According to MACE-MPA-0 (machine-learned potential), Mn3Hg3Se4Te2 (P3m1) (remark: not the ground state) has a volume per atom of 30.9 Å³/atom.

According to rVV10, LuBrI2 (P21/m) (-0.75% biaxial strain in the (010) plane) has a volume per atom of 35.8 Å³/atom.

At the DFT-r2SCAN level, Si2TeS3 (C2) shows a volume per atom of 25.7 Å³/atom.

According to non-SCC DFTB (tight binding), SiO2 (C2) has a volume per atom of 16.2 Å³/atom. Experiment gives SiO2 (P3121) a volume of 12.62 Å³/atom (diffraction).

According to GAM, MgO2 (Pa-3) (-1.5% biaxial strain in the (001) plane) has a volume per atom of 9.6 Å³/atom.

At the DFT-PBEsol level, Al2CuSc (C2/m) shows a volume per atom of 15.9 Å³/atom.

According to optB86b-vdW, Lu4NO3 (Pm-3m) has a volume per atom of 12.8 Å³/atom.

At the PET-OMat-S (machine-learned potential) level, Sc2CH2 (P-3m1) (+0.5% biaxial strain in the (0001) plane) shows a volume per atom of 10.9 Å³/atom.

According to DFT-HSE06, AuCs2Cl (R-3m) has a volume per atom of 47.4 Å³/atom.

According to PET-MAD-S 1.6 (machine-learned potential), Mg4La (I4/m) has a volume per atom of 26.2 Å³/atom.

At the HSEsol level, GaIn2Ag3Pd3Pt3 (Cmm2) shows a volume per atom of 15.8 Å³/atom.

According to PET-OMAD-S (machine-learned potential), Zn5Se2Te3 (I-4m2) has a volume per atom of 25.7 Å³/atom.

According to MACE-MPA-0 (machine-learned potential), InRh2Ru (Fm-3m) has a volume per atom of 15.9 Å³/atom.

According to DFT-PBEsol, Ga3InN4 (R3m) has a volume per atom of 12.4 Å³/atom.

At the DFT-r2SCAN level, CdSn2Se2Te (P3m1) (-1.5% biaxial strain in the (0001) plane) shows a volume per atom of 27.3 Å³/atom.

At the DFT-r2SCAN level, CdAgNaGeSe4 (I-4) shows a volume per atom of 27.4 Å³/atom.